Computed values

Compound, Symmetry, Case, Functional, Remark, Result, measured
Cs1 Lu1 O8 S2, "C2/m, monoclinic", -, DFT-r2SCAN, doubtful, directionally averaged hole effective mass (harmonic mean) 3.663 mₑ, -
LuAuSn, P63mc, at 6 GPa, DFT-PBEsol, -, average volume per atom 20.8 Å^3/atom, LuAuSn (F-43m) at ambient pressure: volume = 23.58 Å³/atom (diffraction)
calcium metavanadate (CaV2O6), "C2/m, monoclinic", -, PET-OMat-S (machine-learned potential), -, average volume per atom 15.9 Å^3/atom, -
ordered Ba0.5Sr0.5As2O6, "P2/m, monoclinic", -, DFT-PBE, -, average volume per atom 13.6 Å^3/atom, -
Li1 Mn1 O3 Rb1, "Cmcm, orthorhombic", -, DFT-r2SCAN, -, magnetic moment 0.00 μB per atom, -
Hf1 Si3 Zr1, "Cc, monoclinic", -, DFT-r2SCAN, -, average volume per atom 16.2 Å^3/atom, -
Al1 Cu1, "Pm-3m, cubic", -, AM05, -, D(E) averaged from about 0.2 eV below to about 0.2 eV above EF 0.320 states/eV per atom; average electron speed at the Fermi level 8.399 10⁵ m/s, -
Cr2 Na2 O13 Ti4, "C2/m, monoclinic", -, DFT-r2SCAN, -, magnetic moment 0.19 μB per atom, -
Ge4 Mo1 V1, "P21/m, monoclinic", under uniaxial strain of -3% in the [100] direction, DFT-PBE, -, average volume per atom 15.8 Å^3/atom, -
RuPt2NiSi2, R-3m, at 20 GPa, DFT (LDA), -, average volume per atom 12.2 Å^3/atom, -
Bi2SiO5, Cmc21, +2.4% shear strain between [001] and [100], DFT-PBE, -, average nearest-neighbour interatomic distance 1.917 Å; shortest O–X distance (X in the first shell) 1.622 Å; maximum distance from O to its first-shell neighbors 2.322 Å, -
ordered W0.75Mo0.25Se1.5Te0.5, "P3m1, trigonal", +1.5% (0001) biaxial strain, GLLB-SC, -, me* 0.68 mₑ, -